DFT results

- Co3NiFe4 (Im-3m), -4.5% uniaxial strain along [001], other dimensions held: GGA-PBE net magnetization 2.08 μB per atom
- SmY (P4/mmm): GGA-PBEsol net magnetization 3.34 μB per atom
- MgMnOS (Cm): B3LYP net magnetization 0.00 μB per atom
- iron monoaluminide (Pm-3m): WC net magnetization 0.35 μB per atom
- InNiF3 (Pm-3m): r²SCAN net magnetization 0.00 μB per atom
- Co<sub>3</sub>Cu (P-6m2): BLYP net magnetization 1.18 μB per atom
- cadmium chromium sulfide thiospinel, -0.5% (001) biaxial strain: HSE net magnetization 0.86 μB per atom; vs experimental value: unstrained CdCr2S4 (Fd-3m): saturation moment per atom = 0.8571 μB
- MnVFeO<sub>4</sub> (C2/c): r²SCAN net magnetization 0.29 μB per atom
- CoTiO<sub>2</sub>Br<sub>2</sub>, 2D sheet: GGA-PBEsol net magnetization 0.49 μB per atom
- 2H-VSe2 (P63/mmc): DFT-LDA net magnetization 0.18 μB per atom
- TiReSSe3 (P3m1): DFT-LDA net magnetization 0.00 μB per atom
- Pt5CoSi2Ge (Amm2): GGA-PBEsol net magnetization 0.02 μB per atom
- TiW (P4/mmm): PW91 net magnetization 0.19 μB per atom
- MnVO<sub>4</sub> (Pmn2<sub>1</sub>), sheared by +4.5% between the [100] and [001] axes: GGA-PBE net magnetization 0.67 μB per atom
- CdCo<sub>5</sub>O<sub>6</sub> (P3m1), at 8 GPa: GGA-PBE net magnetization 1.20 μB per atom
- La<sub>5</sub>Os<sub>3</sub>FeO<sub>16</sub> (P-1): PBE+U net magnetization 0.04 μB per atom
- CuCrO3 (Cc): PBE+U net magnetization 0.60 μB per atom
- Li<sub>3</sub>Ni<sub>3</sub>AgO<sub>8</sub> (R-3m), at 15 GPa: RPBE net magnetization 0.19 μB per atom
- In2MnSnTe4 (I-42m): GGA-PBE net magnetization 0.00 μB per atom
- YNbFe4 (F-43m): DFT-LDA net magnetization 0.90 μB per atom
- SrV<sub>4</sub>O<sub>10</sub> (P-1): r²SCAN net magnetization 0.13 μB per atom
- manganese(II) sulfide (P6<sub>3</sub>/mmc): GGA-PBEsol (remark: not the ground state) net magnetization 1.00 μB per atom
- Eu2SrWO6 (I4/m): PBE+U net magnetization 1.40 μB per atom
- EuZr<sub>3</sub>O<sub>4</sub>F<sub>6</sub> (Fm-3m): PBE+U net magnetization 0.50 μB per atom
- PtCrO<sub>2</sub> (C2/m), under uniaxial strain of -1.5% in the [001] direction: GGA-PBE net magnetization 0.00 μB per atom
- SrCeH<sub>6</sub> (R-3m), sheared by +3.38% between the [0001] and [1-100] axes: GGA-PBEsol net magnetization 0.02 μB per atom
- Mn2SbPb (P-6m2), -1% biaxial strain in the (0001) plane: GGA-PBE net magnetization 1.60 μB per atom
- Co<sub>5</sub>Pt<sub>3</sub>Ni<sub>2</sub> (P4/mmm): GGA-PBE net magnetization 1.12 μB per atom
- RbLaMnO<sub>3</sub> (C2/m): r²SCAN net magnetization 0.00 μB per atom
- skutterudite iron triantimonide: GGA-PBE net magnetization 0.25 μB per atom
- Sr<sub>4</sub>Mn<sub>2</sub>TlO<sub>9</sub> (Fmm2): r²SCAN net magnetization 0.44 μB per atom
- Fe<sub>2</sub>PtNi (Cmmm), under biaxial strain of -3% in the (010) plane, other dimensions fixed: GGA-PBE net magnetization 1.54 μB per atom